Simulation summary

DFT (r2SCAN) predicts that BaS3O9 [No. 4] has an electron mass (along b) of 8.8 m_e and an electron mass (along [101]) of 13 m_e. DFT (r2SCAN) gives Nb4VSn2 [No. 166] a plasma frequency of 2.68 eV, a rms Fermi velocity of 3.04 ×10⁵ m/s, a resistivity times mean free path of 22.4 ×10⁻¹⁶ Ω m², a lowest plasma frequency of 2.38 eV, a highest plasma frequency of 2.82 eV and a resistivity times mean free path along best axis of 19.6 ×10⁻¹⁶ Ω m². hybrid DFT (HSE06) predicts that cubic lanthanum chromite has a sizes of the largest moments within atomic spheres (Cr) of 2.35 μB. In the lab, LaCrO3 (Pnma) shows an ordered moment of 2.49 μB (powder, for Cr, neutron diffraction). DFT (r2SCAN) predicts that NdRh4B4 [P42/nmc] has a formation energy of -0.60 eV per atom. r²SCAN+rVV10 predicts that Fr2LiCmBr6 [No. 225] has a mean Bader basin volume (Fr) of 42.9 Å³, a mean Bader basin volume (Li) of 3.9 Å³, a mean Bader basin volume (Cm) of 19.6 Å³ and a mean Bader basin volume (Br) of 39.0 Å³. r²SCAN+rVV10 gives Sr2Bi2CuO6 [Cccm] a nearest neighbours (Cu–O) of 1.86 Å, a nearest neighbours (Bi–O) of 2.03 Å and a nearest neighbours (Sr–O) of 2.55 Å. DFT (r2SCAN) gives Ba3Ru2TaO9 [P63/mmc] a magnetisation of 0.057 T and a spin polarisation at Fermi level of -88 %. r²SCAN+rVV10 predicts that RhAuSb6 [No. 12] has an electrons per atom (filled shells, Sb 5p) of 3.2 and a band centre from the Fermi level (filled shells, Sb 5p) of -3.66 eV.